Simulation summary

Formula	Symmetry	System	Theory	Remark	Result	observed
Ba3OTe2	P-3m1	-	r2SCAN meta-GGA	-	mean atomic volume 34.9 Å^3/atom	-
Bi2 Pd1	No. 139	-	DFT-LDA	-	mean atomic volume 23.5 Å^3/atom	volume = 24.46 Å³/atom (diffraction)
Ba2 F1 N1	No. 166	at 4 GPa	HSE06 hybrid DFT	-	theoretical bandgap 1.75 eV	-
wolframite-type ScNbO4	P2/c	-	CHGNet 0.3.0 (machine-learned potential)	-	mean atomic volume 12.1 Å^3/atom	-
MgPt3O8	R-3m	-	r2SCAN+D3(BJ)	-	theoretical bandgap 0.00 eV	-
rock-salt CaO	Fm-3m	+1.6% uniaxial strain along [110], other dimensions held	r2SCAN meta-GGA	-	average nearest-neighbour interatomic distance 2.397 angstrom; minimum first-shell distance around Ca 2.397 angstrom; d_max from Ca to its first coordination shell 2.417 angstrom	-
Al1 Hf1 Pt1	No. 194	-	WC	-	density of states N(E) averaged over approximately EF ± 0.2 eV 0.765 states/eV per atom	-
Al1 La2 Y1	No. 119	-	HSE06 hybrid DFT	doubtful: the average over energy may be far from the value at the Fermi level itself, and can even change the other way	density of states N(E) averaged over approximately EF ± 0.2 eV 1.097 states/eV per atom	-
chalcopyrite zinc silicon arsenide	-	-	r2SCAN+D3(BJ)-ATM	-	mean atomic volume 21.2 Å^3/atom	-
C1 N1 V2	No. 38	-	DFT (PBEsol)	-	lowest optical-branch frequency at the BZ center (negative for an imaginary mode) 174.0 cm-1; total EPC strength λ 0.517; 300 K electron mean free path 3.846 nm	-
Bi2 Ge1 Se6 Si1	No. 157	-	r2SCAN+rVV10	doubtful	electron effective mass 0.17 mₑ	-
AlB2-type magnesium diboride	No. 191	-3% uniaxial strain along [11-20]	PET-OMAD-S (machine-learned potential)	-	mean atomic volume 9.3 Å^3/atom	unstrained MgB2 (P6/mmm): volume = 9.68 Å³/atom (diffraction)